{"compound": "HfNi₆Ge₆", "space_group": "P6/mmm, no. 191", "system": "biaxial ε∥ = -1.5%, (0001) plane", "method": "HSE06", "atomic volume [Å³ per atom]": 13}
{"compound": "In3AlSbP2As", "space_group": "Ima2", "method": "HSE06", "atomic volume [Å³ per atom]": 27}
{"compound": "CoCuInSb", "space_group": "P2/m, no. 10", "method": "r2SCAN", "atomic volume [Å³ per atom]": 18}
{"compound": "lead tetrabromide", "space_group": "C2/c, no. 15", "system": "under 8 GPa", "method": "HSE06+D3", "atomic volume [Å³ per atom]": 27}
{"compound": "Sc₂In₃Ga₂N₇", "space_group": "I4mm, no. 107", "system": "under 6 GPa", "method": "PET-OMat-S (machine-learned potential)", "atomic volume [Å³ per atom]": 11}
{"compound": "Mg₂CdZn₂S₅", "space_group": "I4̄m2, no. 119", "method": "PBEsol", "atomic volume [Å³ per atom]": 22}
{"compound": "Ta2WMoSe8", "space_group": "P-6m2", "system": "+0.8% uniaxial strain along [11-20]", "method": "r²SCAN+D3(BJ)", "atomic volume [Å³ per atom]": 21}
{"compound": "Mn2B", "space_group": "Fddd", "system": "+3% biaxial strain in the (100) plane", "lab value": "unstrained Mn2B (I4/mcm): volume = 9.29 Å³/atom (diffraction)", "method": "r2SCAN", "atomic volume [Å³ per atom]": 9}
{"compound": "MoRh4", "space_group": "I4/mmm", "method": "PET-MAD-S 1.6 (machine-learned potential)", "atomic volume [Å³ per atom]": 14}
{"compound": "Ir3Se2Te4", "space_group": "C2/m", "system": "+0.75% uniaxial strain along [100]", "method": "r2SCAN", "atomic volume [Å³ per atom]": 23}
{"compound": "TiCo₅Ge₄", "space_group": "P4/mmm, no. 123", "method": "PET-OMat-S (machine-learned potential)", "atomic volume [Å³ per atom]": 13}
{"compound": "MnCo₂Pb", "space_group": "Fm3̄m, no. 225", "system": "+0.75% strain applied along the [001] axis", "method": "SevenNet-0 (machine-learned potential)", "atomic volume [Å³ per atom]": 14}
{"compound": "In₆AlSb₇", "space_group": "R3m, no. 160", "method": "BEEF-vdW", "atomic volume [Å³ per atom]": 36}
{"compound": "VZrPt2S8", "space_group": "P3m1", "method": "rev-vdW-DF2", "atomic volume [Å³ per atom]": 19}
{"compound": "HfPd", "space_group": "P4/nmm, no. 129", "system": "biaxial ε∥ = -3%, (110) plane", "method": "PET-OMat-S (machine-learned potential)", "atomic volume [Å³ per atom]": 18}
{"compound": "C₆H₂₁GaN₃P", "space_group": "Cc, no. 9", "method": "PET-OMAD-S+D3(BJ) (machine-learned potential)", "atomic volume [Å³ per atom]": 9}